DFT results

When NiSn2 intermetallic (Fm-3m) is calculated with HSE06 (remark: without LO-TO splitting), the highest phonon wavenumber at q = 0 (without LO–TO splitting) is 167 cm⁻¹.
When Ba3Zn2O5 (barium zinc oxide) (Immm) is calculated with PBEsol (remark: without LO-TO splitting), the highest phonon wavenumber at q = 0 (without LO–TO splitting) is 484 cm⁻¹.
When CaSnS2 (P4/mmm) (on the lattice of CaSnSe2) is calculated with PBEsol (remark: without LO-TO splitting), the highest phonon wavenumber at q = 0 (without LO–TO splitting) is 167 cm⁻¹.
When InAl3P2Sb2 (Cm) (biaxial ε∥ = -1%, (001) plane) is calculated with r²SCAN (remark: without LO-TO splitting), the highest phonon wavenumber at q = 0 (without LO–TO splitting) is 434 cm⁻¹.
We ran PET-MAD-S 1.6 (machine-learned potential) on ordered HgS0.25Te0.75 (P3m1) (remark: without LO-TO splitting) and found that its highest phonon wavenumber at q = 0 (without LO–TO splitting) is 236 cm⁻¹.
We ran HSE06+D3(BJ) on 1T-titanium ditelluride (with the lattice vectors of TaTe2) (remark: without LO-TO splitting) and found that its highest phonon wavenumber at q = 0 (without LO–TO splitting) is 307 cm⁻¹.
When SnGe6C (P3m1) (+0.75% uniaxial strain along [0001]) is calculated with MACE-MPA-0 (machine-learned potential) (remark: without LO-TO splitting), the highest phonon wavenumber at q = 0 (without LO–TO splitting) is 431 cm⁻¹.
We ran HSE06 on ordered Mg0.25Cd0.75O (P-43m) (+1.5% strain along [110], no Poisson relaxation) (remark: without LO-TO splitting) and found that its highest phonon wavenumber at q = 0 (without LO–TO splitting) is 495 cm⁻¹.
We ran PET-OMat-S (machine-learned potential) on Ca2La2Ru intermetallic (P4/mmm) (remark: without LO-TO splitting) and found that its highest phonon wavenumber at q = 0 (without LO–TO splitting) is 192 cm⁻¹.
We ran SevenNet-0 (machine-learned potential) on ZrMnCoGe (F-43m) (+3% biaxial strain in the (001) plane, other dimensions held) (remark: without LO-TO splitting) and found that its highest phonon wavenumber at q = 0 (without LO–TO splitting) is 195 cm⁻¹.
When LaTaO4 (Cmc21) (-3% biaxial strain in the (100) plane) is calculated with PBEsol (remark: without LO-TO splitting), the highest phonon wavenumber at q = 0 (without LO–TO splitting) is 841 cm⁻¹. As measured, unstrained LaTaO4 (P21/c) has a highest zone-centre phonon of 832 cm⁻¹ (polycrystal, 97.5% dense, infrared reflectivity fit).
We ran PBEsol on In2Ga2AlAs5 (indium gallium aluminum arsenide) (R3m) (remark: without LO-TO splitting) and found that its highest phonon wavenumber at q = 0 (without LO–TO splitting) is 356 cm⁻¹.
We ran r²SCAN on In2SbBi (I-42d) (remark: without LO-TO splitting) and found that its highest phonon wavenumber at q = 0 (without LO–TO splitting) is 170 cm⁻¹.
When ordered GaAs0.875Sb0.125 (P-4m2) is calculated with r²SCAN (remark: without LO-TO splitting), the highest phonon wavenumber at q = 0 (without LO–TO splitting) is 265 cm⁻¹.
We ran PET-OMAD-S+D3(BJ) (machine-learned potential) on BSeCl (Amm2) (-1% [010] uniaxial strain) (remark: doubtful: it relaxed to a cell whose proportions differ from the given one's by over 8%; without LO-TO splitting) and found that its highest phonon wavenumber at q = 0 (without LO–TO splitting) is 992 cm⁻¹.
We ran PET-OMat-S (machine-learned potential) on Sn6STe5 (P-3m1) (at 2 GPa) (remark: without LO-TO splitting) and found that its highest phonon wavenumber at q = 0 (without LO–TO splitting) is 190 cm⁻¹.
We ran PBEsol on Zr2Co intermetallic (I4/mcm) (remark: without LO-TO splitting) and found that its highest phonon wavenumber at q = 0 (without LO–TO splitting) is 206 cm⁻¹.
We ran rVV10 on HfSeTe (P3m1) (biaxial ε∥ = +3%, (0001) plane) (remark: without LO-TO splitting) and found that its highest phonon wavenumber at q = 0 (without LO–TO splitting) is 178 cm⁻¹.
We ran PBEsol on Na2MgTiSe4 (I-4) (at 1 GPa) (remark: doubtful: it relaxed to a cell whose proportions differ from the given one's by over 8%; without LO-TO splitting) and found that its highest phonon wavenumber at q = 0 (without LO–TO splitting) is 343 cm⁻¹.
We ran PBEsol on K2NbO3F (I4mm) (remark: without LO-TO splitting) and found that its highest phonon wavenumber at q = 0 (without LO–TO splitting) is 781 cm⁻¹.
We ran r²SCAN on Nb5Mo3 intermetallic (P4/mmm) (at a pressure of 4.5 GPa) (remark: without LO-TO splitting) and found that its highest phonon wavenumber at q = 0 (without LO–TO splitting) is 260 cm⁻¹.
We ran PBEsol on MgCaScIn intermetallic (F-43m) (remark: without LO-TO splitting) and found that its highest phonon wavenumber at q = 0 (without LO–TO splitting) is 229 cm⁻¹.
When CdSnSe (cadmium tin selenide) (P3m1) is calculated with PBEsol (remark: without LO-TO splitting), the highest phonon wavenumber at q = 0 (without LO–TO splitting) is 139 cm⁻¹.
When ordered In0.5Al0.5Sb (R3m) (+1.6% [11-20] uniaxial strain) is calculated with r²SCAN (remark: without LO-TO splitting), the highest phonon wavenumber at q = 0 (without LO–TO splitting) is 318 cm⁻¹.
When beta-vanadium pentoxide (-1.2% [100] uniaxial strain) is calculated with PET-MAD-S 1.6+D3(BJ) (machine-learned potential) (remark: without LO-TO splitting), the highest phonon wavenumber at q = 0 (without LO–TO splitting) is 1058 cm⁻¹. As measured, unstrained V2O5 (P21/m) has a highest zone-centre phonon of 1017 cm⁻¹ (powder, Raman spectroscopy).
When Rh2Sn3Pb intermetallic (Fmm2) (at a pressure of 3 GPa) is calculated with r²SCAN (remark: without LO-TO splitting), the highest phonon wavenumber at q = 0 (without LO–TO splitting) is 225 cm⁻¹.
We ran CHGNet 0.3.0 (machine-learned potential) on Mg3SnS4 (P4/mmm) (remark: without LO-TO splitting) and found that its highest phonon wavenumber at q = 0 (without LO–TO splitting) is 275 cm⁻¹.
When CaLaAgSeTe2 (Cmcm) is calculated with PBEsol (remark: without LO-TO splitting), the highest phonon wavenumber at q = 0 (without LO–TO splitting) is 160 cm⁻¹.
When SrNiCuSi (P63mc) is calculated with PET-OMat-S (machine-learned potential) (remark: without LO-TO splitting), the highest phonon wavenumber at q = 0 (without LO–TO splitting) is 339 cm⁻¹.
We ran HSE06 on L12 ZrPt3 (Pm-3m) (biaxial ε∥ = -0.75%, (001) plane) (remark: without LO-TO splitting) and found that its highest phonon wavenumber at q = 0 (without LO–TO splitting) is 177 cm⁻¹.
When FeAlGe (P4/nmm) (+6.75% shear strain between [110] and [001]) is calculated with LDA (remark: without LO-TO splitting), the highest phonon wavenumber at q = 0 (without LO–TO splitting) is 361 cm⁻¹.
When In6GaN2As5 (R3m) is calculated with PET-OMAD-S (machine-learned potential) (remark: without LO-TO splitting), the highest phonon wavenumber at q = 0 (without LO–TO splitting) is 512 cm⁻¹.